First-principles data

At the HSE06+D3(BJ) level, ZrSn3S7Se (space group P3m1) (+1.12% shear strain between [11-20] and [1-100]) shows a calculated bandgap energy of 1.21 eV. At the hybrid DFT (HSE06) level, Co2HfSi2 (space group I4/mmm, No. 139) shows a calculated bandgap energy of 0.00 eV. According to hybrid DFT (HSE06), CdAl2SeTe3 (space group P1) has a calculated bandgap energy of 2.50 eV. At the optB86b-vdW level, Ba2LaTaSe6 (space group R-3) shows a calculated bandgap energy of 0.75 eV. At the hybrid DFT (HSE06) level, PbGeO4 (space group Pnc2, No. 30) shows a calculated bandgap energy of 1.58 eV. According to MVS, Lu4Ir2AgAuC2 (space group I4/mmm, No. 139) (sheared by +3.38% between the [100] and [001] axes) has a calculated bandgap energy of 0.00 eV. According to PBEsol+U, Ba3Sc2Cu2O5S2 (space group I4/mmm, No. 139) has a calculated bandgap energy of 2.27 eV. Measurements on Ba3Sc2Cu2O5S2 (I4/mmm) find a band gap of 3.27 eV (powder, diffuse reflectance). At the r2SCAN50 level, antiperovskite Mg3NBi (P = 15 GPa) shows a calculated bandgap energy of 3.91 eV. According to DFT (r2SCAN), Ba2SrY4O9 (space group R3) has a calculated bandgap energy of 4.17 eV. At the vdW-DF-C09 level, ScGaAl2N4 (space group Cm) shows a calculated bandgap energy of 3.05 eV. At the GW (G0W0 from r2SCAN) level, ZnHfN2 (space group P3m1) (at 20 GPa) shows a calculated bandgap energy of 3.32 eV. At the r2SCAN+D3(BJ) level, Ga3B2As4Sb (space group R3m, No. 160) shows a calculated bandgap energy of 0.22 eV. According to DD-r2SCANH, KLaHf2O6 (space group P4/mmm, No. 123) has a calculated bandgap energy of 5.83 eV. According to GLLB-SC, C2Cl4S2 (space group P21/c, No. 14) (P = 6 GPa) has a calculated bandgap energy of 4.37 eV. According to hybrid DFT (HSE06), Sc2Se2Te (space group Immm, No. 71) ((100) plane strained biaxially by +1.5%, remaining dimensions unchanged) has a calculated bandgap energy of 1.52 eV. According to rMS-RPBEl, delafossite AgInO2 (space group R-3m, No. 166) (ε_[1-100] = +1.2%, uniaxial) has a calculated bandgap energy of 0.28 eV. As measured, unstrained AgInO2 (R-3m) has an optical gap of 1.9 eV (optical onset). According to GW (G0W0 from PBE), Rh2O3(II)-type In2O3 (ε_[010] = -1.5%, uniaxial) has a calculated bandgap energy of 1.90 eV. When unstrained In2O3 (Ia-3) is measured, the optical gap is 3.7 eV. According to rMS-RPBEl, LaPd4Zn2 (space group I4/mmm) has a calculated bandgap energy of 0.00 eV. According to hybrid DFT (HSE06), Mg2ZnO3 (space group Immm, No. 71) has a calculated bandgap energy of 3.01 eV. According to evGW@r2SCAN, SnPtS2Se2 (space group Imm2) has a calculated bandgap energy of 1.41 eV. At the DD-PBE0 level, CaZn2P2 (space group P-3m1, No. 164) ([11-20] axis strained by +4.5%, remaining dimensions unchanged) shows a calculated bandgap energy of 0.99 eV. According to hybrid DFT (HSE06), MgRhCu2 (space group P4/mmm, No. 123) has a calculated bandgap energy of 0.00 eV. At the hybrid DFT (HSE06) level, In3NAs2 (space group P3m1) (+3% uniaxial strain along [0001], other dimensions held) shows a calculated bandgap energy of 0.00 eV. According to DFT-PBEsol, ordered ZnSe0.5Te0.5 (space group R3m, No. 160) has a calculated bandgap energy of 0.50 eV. In experiments on ZnSe0.5Te0.5 (alloy, F-43m), the band gap is 2.3 eV. At the hybrid DFT (HSE06) level, V5Si (space group Cmmm) shows a calculated bandgap energy of 0.00 eV. At the hybrid DFT (HSE06) level, YV2Al4 (space group I4/mmm) (on the lattice of YNb2Al4) shows a calculated bandgap energy of 0.00 eV. At the HSE12 level, Bi2Sb4As3Se3 (space group P-1, No. 2) shows a calculated bandgap energy of 0.00 eV. At the HISS level, SrInGeH (space group P3m1) shows a calculated bandgap energy of 1.12 eV. According to DFT (LDA), 4H-ZnS (space group P63mc, No. 186) has a calculated bandgap energy of 2.00 eV. In the lab, it shows a band gap of 3.85 eV (4H). At the hybrid DFT (HSE06) level, ordered FrKBr1.5Cl0.5 (space group Pm, No. 6) shows a calculated bandgap energy of 5.21 eV. At the hybrid DFT (HSE06) level, ordered Na0.5Li1.5SrS2 (space group Cm, No. 8) (in the NaLi3Sr2Se4 lattice) shows a calculated bandgap energy of 4.01 eV. At the hybrid DFT (HSE06) level, HgS (space group P63mc) shows a calculated bandgap energy of 0.42 eV. As measured, HgS (P3121) has a band gap of 2.0 eV (red form).